Computed values

[DFT (LDA)] AlGaO₃ (#155): calculated band gap E_g = 4.04 eV [measured: AlGaO3 (alloy, R-3c): band gap = 6.45 eV (film, XPS energy-loss onset)]
[PET-OMAD-S (machine-learned potential)] ordered RuGe₀.₅Si₀.₅ (#4), (100) slab, film 4.8 angstroms in thickness: E_surf = 1.95 J/m^2
[DFT (PBE)] rutile O₂Sn, (100) slab, film 12.1 angstroms in thickness (remark: doubtful): calculated band gap E_g = 1.38 eV [measured: bulk O2Sn (rutile, P42/mnm): band gap = 3.8 eV (powder, UV-vis-NIR diffuse reflectance)]
[DFT (PBE)] Cd₃Pd (#221), (111) slab, film 4.8 angstroms in thickness (remark: doubtful: it includes the strain energy of another functional's geometry): E_surf = 0.48 J/m^2
[WC] C₂HfNb (#59), (010) slab, film 4.6 angstroms in thickness: work function Φ = 3.48 eV
[HSEsol] B1 MgO, (001) slab, film 12.6 angstroms in thickness: electron affinity (EA) = 1.13 eV [measured: MgO (Fm-3m): electron affinity = 1 eV]
[DFT (PBE)] CoRu (#10), (001) slab, film 6.4 angstroms in thickness: spin polarisation of the electronic states near the Fermi level = -17.74 %, maximum atom-resolved spin moment = 1.306 μB
[WC] Ni, slab model of the (0001) surface, with a thickness of about 8 Å: calculated band gap E_g = 0.00 eV
[hybrid DFT (HSE06)] GaS₃Sc (#161): calculated band gap E_g = 2.17 eV
[DFT (PBE)] VRuN (I-4m2), (100) surface, 10.1 Å film: work function Φ = 4.20 eV
[DFT (PBE)] Cl₆CsPtRb (#216), (110) slab, film 11.0 angstroms in thickness: E_surf = 0.10 J/m^2
[DFT (PBE)] PdRuSi₄ (#166), neutral vacancy on the Ru sublattice (V_Ru), 24-atom cell, chemical potentials of the pure elements (remark: doubtful: it includes the strain energy of another functional's geometry): E_f = 1.93 eV
[DFT (r2SCAN)] SnSi9Ge2 (Fmm2): bulk modulus K = 79 GPa
[DFT (PBE)] LaMnSi₂ (#63), (001) slab, film 4.0 angstroms in thickness: total magnetic moment per atom = 0.90 Bohr magnetons per atom
[DFT (PBE)] FeMoNiPt (#99), (110) slab, film 7.6 angstroms in thickness: E_surf = 2.26 J/m^2
[MS2] GaBSb2 (R3m), (11-20) surface, 6.1 Å film (remark: doubtful: the gap is so narrow that the bands may be crossed or inverted): calculated band gap E_g = 0.07 eV